{"formula": "ordered Ge0.5Si0.5C", "sg": "R3m", "case": "at p = 20 GPa", "xc": "r2SCAN", "theoretical energy gap [eV]": 0.4}
{"formula": "calcium magnesium vanadium oxide (Ca2MgVO4)", "sg": "Cmmm", "xc": "r2SCAN-L", "remark": "not the ground state", "theoretical energy gap [eV]": 1.1}
{"formula": "intermetallic HfRhPt", "sg": "P6_3/mmc", "xc": "HSE06", "theoretical energy gap [eV]": 0.0}
{"formula": "Al3PAsSb", "sg": "Cm", "case": "at p = 1 GPa", "xc": "HSE06", "theoretical energy gap [eV]": 1.4}
{"formula": "germanium carbide (GeC)", "sg": "P4_2/mnm", "xc": "HSE06", "theoretical energy gap [eV]": 3.0}
{"formula": "intermetallic TaPdCu", "sg": "P-6m2", "case": "constrained to the TaNiCu lattice", "xc": "HSE06", "theoretical energy gap [eV]": 0.0}
{"formula": "hafnium tin platinum selenide (HfSnPt3Se10)", "sg": "P3m1", "case": "at p = 1.5 GPa", "xc": "HSE06+D3(BJ)", "theoretical energy gap [eV]": 0.0}
{"formula": "germanium monophosphide (GeP)", "sg": "P-3m1", "case": "constrained to the SiP lattice", "xc": "HSE06+D3(BJ)", "theoretical energy gap [eV]": 0.0, "measured": "unstrained GeP (C2/m): band gap = 0.9 eV"}
{"formula": "strontium magnesium antimonide (Sr2MgSb2)", "sg": "Cmc2_1", "xc": "DD-r2SCANH", "theoretical energy gap [eV]": 1.8}
{"formula": "intermetallic Sc4Au3Tl", "sg": "R-3m", "case": "at p = 3 GPa", "xc": "r2SCAN+D3(BJ)-ATM", "theoretical energy gap [eV]": 0.0}
{"formula": "InGaAl2Sb4", "sg": "Cm", "xc": "PBEsol", "theoretical energy gap [eV]": 0.4}
{"formula": "scandium sesquiselenide (Sc2Se3)", "sg": "Immm", "xc": "HSE06", "theoretical energy gap [eV]": 1.5, "measured": "Sc2Se3 (Fddd): band gap = 2.13 eV"}
{"formula": "CoAg3Zn4", "sg": "P4/mmm", "xc": "r2SCAN", "theoretical energy gap [eV]": 0.0}
{"formula": "barium gold oxide (BaAu2O2)", "sg": "I4_1/amd", "xc": "r2SCAN+D3(BJ)-ATM", "theoretical energy gap [eV]": 1.9}
{"formula": "PbB2S2OF2", "sg": "Cm", "xc": "HSE06", "theoretical energy gap [eV]": 3.5}
{"formula": "cesium rubidium phosphide (CsRb2P)", "sg": "Fm-3m", "case": "constrained to the CsRb2As lattice", "xc": "HSE06", "theoretical energy gap [eV]": 1.2}
{"formula": "intermetallic LaHf2Al4", "sg": "I4/mmm", "case": "constrained to the LaNb2Al4 lattice", "xc": "OFR2", "theoretical energy gap [eV]": 0.0}
{"formula": "intermetallic MgLaScCd", "sg": "F-43m", "case": "uniaxial [100] strain of -1%", "xc": "HSE06", "theoretical energy gap [eV]": 0.0}
{"formula": "barium strontium arsenide (Ba2SrAs2)", "sg": "P-3m1", "case": "ε_biax = +0.75% in the (0001) plane", "xc": "r2SCAN", "theoretical energy gap [eV]": 0.7}
{"formula": "hexagonal-diamond Ge", "sg": "P63/mmc", "xc": "HSE06", "theoretical energy gap [eV]": 0.3}
{"formula": "intermetallic MnAu5", "sg": "P-62m", "case": "at p = 6 GPa", "xc": "LDA (VWN)", "theoretical energy gap [eV]": 0.0}
{"formula": "Zr6PtIn", "sg": "Pm-3", "xc": "WC", "theoretical energy gap [eV]": 0.0}
{"formula": "niobium oxydibromide (NbOBr2)", "sg": "C2", "xc": "vdW-DF3-opt2", "theoretical energy gap [eV]": 0.8}
{"formula": "TaPd", "sg": "P4/nmm", "xc": "HSE12s", "theoretical energy gap [eV]": 0.0}
{"formula": "vanadium iron antimonide (VFeSb)", "sg": "P6_3/mmc", "case": "uniaxial [1-100] strain of +1.5%", "xc": "HISS", "theoretical energy gap [eV]": 0.0}
{"formula": "strontium lanthanum gold antimonide (SrLaAu2Sb2)", "sg": "P-3m1", "xc": "HSE06", "theoretical energy gap [eV]": 0.0}
{"formula": "intermetallic Ti3IrRh2", "sg": "P4/mmm", "xc": "HSE06", "theoretical energy gap [eV]": 0.0}
{"formula": "MgCN2", "sg": "R-3m", "case": "+1% biaxial strain in the (11-20) plane", "xc": "PBE0", "theoretical energy gap [eV]": 5.7}
{"formula": "Ti2Sn3S7Se3", "sg": "P3m1", "case": "ε = +1.5% along [11-20], all other strain components zero", "xc": "revPBE0", "remark": "doubtful: the cells may differ in a second way, such as a distortion that only some of them made, so their differences needn't come from the stated change", "theoretical energy gap [eV]": 1.7}
{"formula": "ordered Ta0.5Nb0.5Al3", "sg": "P4/mmm", "xc": "HSE06", "theoretical energy gap [eV]": 0.0}
{"formula": "BSi2P", "sg": "I-42d", "case": "uniaxial [100] strain of +1.2%", "xc": "HSE06", "theoretical energy gap [eV]": 1.0}
{"formula": "lanthanum gold oxide (LaAuO2)", "sg": "R-3m", "case": "at p = 12 GPa", "xc": "HISS", "theoretical energy gap [eV]": 3.9}